When SbFeO3 [R3c] (+0.75% shear strain between [11-20] and [0001]) is calculated with PET-OMat-S (machine-learned potential), the energy relative to the unstrained structure is 0.048 meV/atom and the shear stress is 0.120 GPa.

We ran DFT (LDA) on InO3Sc [#194] (using the InGaO3 cell parameters) and found that its me* is 0.33 m0.

We ran WC on Ge4S5Zn [#139] (remark: doubtful: so small a gap may close between the k-points) and found that its calculated energy gap is 0.0 eV.

When AsGaInN [#160] (biaxially strained by +2% in the (11-20) plane) is calculated with DFT-PBEsol, the electronic density of states near the Fermi level (within about 0.2 eV) is 0.345 states/eV per atom and the ⟨σ∥⟩ (tension positive) is 2.056 GPa.

When HgLiSn [#194] is calculated with DFT-PBEsol (remark: doubtful), the electronic density of states near the Fermi level (within about 0.2 eV) is 0.417 states/eV per atom.

We ran DFT-PBEsol on NNbTa [#156] (-1% axial strain in the [0001] direction) and found that its electronic density of states near the Fermi level (within about 0.2 eV) is 0.362 states/eV per atom, its avg. Fermi velocity vF is 6.558 10⁵ m/s, its energy relative to the unstrained structure is 1.559 meV/atom and its uniaxial stress (+ tensile, − compressive) is -3.166 GPa.

We ran DFT-PBEsol on ordered Ta0.5Nb0.5P [#1] (Imm2 ordered phase) and found that its calculated energy gap is 0.0 eV.

We ran WC on open-framework Si (Si24) (remark: doubtful: it includes the strain energy of another functional's geometry) and found that its energy relative to the diamond cubic phase is 95.91 meV/atom.

When Ge2ZnH6 [I4/mmm] is calculated with DFT-r2SCAN (remark: doubtful: it includes the strain energy of another functional's geometry), the formation energy from the elements is 0.6 eV/atom.

We ran DFT-PBE on MoN4Ti2V [#8] (biaxially strained by +2.4% in the (010) plane) and found that its cell length a is 10.22 Å, its unit-cell parameter b is 2.919 Å, its lattice parameter c is 5.409 Å, its mass density is 6.267 g/cm3, its avg. NN distance rNN is 2.048 Å and its shortest V–neighbor distance in the first coordination shell is 2.017 Å.

When an ultrathin sheet of NbPtS4 is calculated with DFT-PBE, the workfunction is 5.3 eV.

When Eu2Mo3Re [#194] is calculated with PBE+U, the formation energy from the elements is 0.6 eV/atom.

When Rh [Fm-3m] is calculated with DFT-r2SCAN, the stiffness matrix element C44 is 198.3 GPa, the melting point is 1901 K, the Hill-averaged Poisson ratio is 0.258, the polycrystalline longitudinal elastic wave velocity vl is 6.357 km s⁻¹, the polycrystalline transverse sound velocity is 3.632 km s⁻¹ and the elastic Debye temperature θD is 501.3 K. Measurements on Rh (Fm-3m) find a C44 of 184.1 GPa (single crystal, 300 K), a melting point of 2233 K (secondary reference point), a Poisson's ratio of 0.26 (fcc, 293 K), a longitudinal speed of sound of 6190 m/s, a transverse speed of sound of 3465 m/s, or 3.465 km/s (polycrystal, 293 K) and a Debye temperature of 478 K (from elastic constants).

When Al3GaIn2N6 [#8] (biaxially strained by -1.2% in the (001) plane) is calculated with PBE+D4, the calculated energy gap is 1.5 eV.

We ran DFT-PBEsol on Cl4K2Pd [#123] (biaxially strained by +2.4% in the (100) plane) and found that its energy relative to the unstrained structure is 2.659 meV/atom and its ⟨σ∥⟩ (tension positive) is 0.689 GPa.

We ran DFT-PBE on AuBr3CsCu [#40] (remark: doubtful) and found that its direction-averaged hole mass mh (harmonic mean) is 6.545 m0.

We ran DFT-PBEsol on MgTe3 [P-421m] and found that its stiffness matrix element C11 is 68.00 GPa, its stiffness matrix element C12 is 38.02 GPa, its stiffness matrix element C13 is 11.65 GPa, its stiffness matrix element C33 is 26.04 GPa and its stiffness matrix element C44 is -0.18 GPa.

We ran DFT-PBEsol on Sn3Ge3N8 [Pm] and found that its calculated energy gap is 0.8 eV.

We ran DFT-r2SCAN on CoPtSSe [P-6m2] (remark: not the ground state; doubtful: it includes the strain energy of another functional's geometry) and found that its formation energy from the elements is -0.1 eV/atom.

We ran PBEsol+U on VP2O7 [P21] and found that its maximum local spin moment is 1.005 μ_B.

When HfWO5 [Pmn21] (-1% biaxial strain in the (010) plane) is calculated with PET-MAD-S 1.6 (machine-learned potential), the energy relative to the unstrained structure is 3.081 meV/atom and the ⟨σ∥⟩ (tension positive) is -3.623 GPa.

When ordered CsCl0.75Br0.25 [#47] is calculated with HSE06@PBE, the calculated energy gap is 6.0 eV.

We ran RPBE on ordered In0.5Al0.5P0.5As0.5 [#156] and found that its average volume per atom is 25 Å^3/atom.

We ran SevenNet-l3i5+D3(BJ) (machine-learned potential) on Bi3Se4Br [C2/m] (-0.8% uniaxial strain along [010]) and found that its energy relative to the unstrained structure is 0.266 meV/atom and its uniaxial stress (+ tensile, − compressive) is -0.378 GPa.